Calculated properties

According to HSEsol, Na2TiN2 (space group #132) has a theoretical minimum direct band gap of 3.21 eV, a mass per unit volume of 2.24 g/cm3 and an energy relative to competing phases of 124 meV per atom.
At the r2SCAN meta-GGA level, Ba7NbSi2N9 (space group #11) shows a volume per atom of 19 Å3/atom.
According to r²SCAN+U, K2V3O8 fresnoite has a bulk modulus B_0 of 42 GPa.
At the r2SCAN meta-GGA level, Sr2CaIr3 (space group P63/mmc) shows a mass per unit volume of 10.14 g/cm3, an energy relative to competing phases of 204 meV per atom, a crystal binding energy relative to isolated atoms of 4.71 eV atom⁻¹ and a total DOS at the Fermi energy of 0.57 per eV per atom.
According to GGA-PBE, H3B7O9 (space group #1) has a volume per atom of 25 Å3/atom.
According to GGA-PBE, Mn3Si (space group Pm-3n) has a volume per atom of 11 Å3/atom. Experimentally, Mn3Si (Fm-3m) has a volume of 11.71 Å³/atom (diffraction).
At the DD-r²SCANH with spin-orbit coupling level, K2TeO3 (space group P-3) shows a theoretical VBM–CBM gap of 6.6 eV.
According to HSE06+D3, ZnAl2Se4 (space group #227) has a theoretical VBM–CBM gap of 2.5 eV. Measurements on ZnAl2Se4 (I-4) find a band gap of 3.52 eV (13 K, optical energy gap).
According to r2SCAN meta-GGA, AgHgVO4 (space group #63) has an E_f of -1.4 eV atom⁻¹.
At the r2SCAN meta-GGA level, Fe2AlSi2 (space group #54) shows a magnetic moment of 0.0 Bohr magnetons per atom.
At the LAK level, KNaLiP (space group #11) shows a magnetic moment of 0.0 Bohr magnetons per atom.
At the r2SCAN meta-GGA level, CeIrCu (space group #62) shows a volume per atom of 18 Å3/atom.